Compound & Symmetry & System & Method & Remark & Electron work function [eV] & experiment \\
\hline
Mo & #229 & (110) surface & r2SCAN+rVV10//rev-vdW-DF2 & not checked against measurements & 4.7 & work function 4.95 eV ((110) face) \\